Calculated properties

## Mo3Rh (space group Pm-3n)
DFT-PBE results
cell volume per atom: 15.4 Å3/atom

## Ca3AsBr3 (space group Pm-3m)
DD-r²SCANH with spin-orbit coupling results
energy by which the lowest direct gap exceeds the band gap with the DD-r2SCANH functional: 0.00 eV

## palladium hydride (space group Pm-3m)
DFT-r2SCAN results
calculated VBM–CBM gap: 0.00 eV
experiment: PdH (Fm-3m): band gap 0 eV (a metal, no gap)

## Pa3Ir (space group I-42m)
DFT-r2SCAN results
Fermi velocity vF: 1.57 10⁵ m/s

## double perovskite Pb2MgTeO6 (space group R-3)
DFT-r2SCAN results
remark: without LO-TO splitting
highest optical phonon frequency at Γ: 746 cm⁻¹
experiment: Pb2MgTeO6 (Fm-3m): highest zone-centre phonon 761 cm⁻¹ (powder, Raman)

## AgAu5 (space group P4/mmm)
anisotropic Eliashberg theory in PBEsol results
anisotropic Eliashberg Tc: 0.0 K

## Sr3GeSe3S (space group R3m)
DFT-HSE06 results
calculated VBM–CBM gap: 1.68 eV

## TcPoS (space group F-43m)
phonons alone in PBEsol, at 300 K results
electron mean free path λ (300 K): 28.2 nm

## NbS2BrCl (space group P-1)
DFT-HSE06 results
calculated minimum direct band gap: 2.43 eV

## KI5O13 (space group C2)
r²SCAN+rVV10 results
dn_avg/dP: 40.50 10⁻³ per GPa
maximum stress-optic coefficient: 26.73 per TPa
largest longitudinal-mode acousto-optic figure of merit: 67.7 10⁻¹⁵ s³/kg
largest Brillouin scattering figure of merit n⁷p²/ρv: 788.1 10⁻⁹ m² s/kg

## BiCuTe2 (space group R-3m)
DFT-HSE06 results
calculated VBM–CBM gap: 0.00 eV

## Li2CdGeTe4 (space group I-42m)
derived from strained cells' stresses (r²SCAN+rVV10) results
longitudinal speed of sound: 3.1 km s⁻¹

## Li7O2BrCl2 (space group I4/mmm)
DFT-r2SCAN results
calculated VBM–CBM gap: 5.55 eV

## ZnNbVO6 (space group Cm)
r²SCAN+rVV10 results
ρ_calc: 4.92 g cm⁻³
signed distance to the hull of all other phases (positive above): 48 meV atom⁻¹
cohesive energy per atom: 5.87 eV/atom

## CaICl (space group Pmn21)
DFT-HSE06 results
calculated VBM–CBM gap: 4.99 eV

## zinc acetylide (space group P-3m1), wavelength: 633, thickness: 10
r²SCAN, from the optical spectrum results
free-carrier plasma frequency ωp: 4.68 eV

## InCrS3 (space group R3c)
r²SCAN+rVV10 results
cell volume per atom: 19.2 Å3/atom

## ScGaBr6 (space group P312)
DFT-HSE06 results
calculated VBM–CBM gap: 3.32 eV

## RbAuC4 (space group Fmmm)
r²SCAN+rVV10 results
lowest plasma energy Ep over electric-field directions: 0.80 eV
solar-weighted absorptance of a planar surface: 65 %
−ε1/ε2 at 1064 nm: 3.99
reflectance at 1064 nm: 62 %
visible light transmittance of a film 10 nm thick: 67 %
variation of reflectance R with polarisation at 1064 nm: 81 points

## Ca3UAs4 (space group I4/mmm)
r²SCAN+rVV10 results
ΔHf: -1.20 eV/atom

## La2NBrCl2 (space group C2/m)
DFT-r2SCAN results
magnetization M: 0.00 μ_B/atom

## AuScCl4 (space group C2/c)
r²SCAN+rVV10 results
ΔHf: -1.73 eV/atom

## MgBe4S5 (space group I-4)
DFT-r2SCAN results
r2SCAN full-QHA average linear CTE at 300 K: 7.1 ppm/K
proportion of the positive part of the thermal expansion coefficient α at 300 K cancelled by phonons with Grüneisen parameter γ < 0, from the r2SCAN functional: 2 %

## potassium iron(II) fluoride (space group Cmmm)
r²SCAN+U results
highest magnetic moment on any atom: 3.46 Bohr magnetons
magnetization: 0.00 T
E(lowest non-FM order) − E(FM): -43 meV per magnetic atom
experiment: KFeF3 (perovskite, Pm-3m): ordered moment 4.4 μB (for Fe, neutron diffraction)

## NaLi2PH2 (space group P21/m)
r²SCAN+rVV10 results
ρ_calc: 1.48 g cm⁻³
signed distance to the hull of all other phases (positive above): 50 meV atom⁻¹
cohesive energy per atom: 2.54 eV/atom

## sodium peroxide (space group I41/a)
r²SCAN+rVV10 results
ΔHf: -1.07 eV/atom
experiment: Na2O2 (P-62m): formation enthalpy -1.324 eV/atom (298 K)

## CaY2Ga6 (space group P6/mmm)
r²SCAN, for the best-conducting or the mean polarisation results
remark: above a zero of ε1 at 1.17 eV that is too damped to count
energy of the lowest-lying plasmon mode for the most conducting or the mean polarization: 13.82 eV

## Na2Bi5 (space group P4/mbm)
r²SCAN+rVV10 results
cell volume per atom: 29.6 Å3/atom

## KMgAs (space group P4/nmm), start: r²SCAN
G0W0 from r²SCAN results
smallest vertical quasi-particle gap at the G₀W₀ level with an r²SCAN reference: 2.56 eV
lowest direct bandgap relative to the fundamental bandgap (one-shot GW from r2SCAN): 0.05 eV

## Ti2GaSb3 (space group P-4m2)
DFT-r2SCAN results
Fermi velocity vF: 4.85 10⁵ m/s

## CaLu2Po4 (space group P2/m)
r²SCAN+rVV10 results
calculated VBM–CBM gap: 0.69 eV

## YBiMoO6 (space group Pca21)
r²SCAN, for one domain at 0 K results
absolute c-axis piezoelectric strain coefficient d33: 11.8 pC/N